First-principles data

Compound & Space group & Functional & V/N [A^3/atom] & expt. \\
\hline
α-molybdenum trioxide & Pnma & LAK & 13.0 & volume 12.69 Å³/atom (diffraction) \\
zircon lutetium orthovanadate & - & HSEsol & 12.5 & volume 12.80 Å³/atom (298 K, diffraction) \\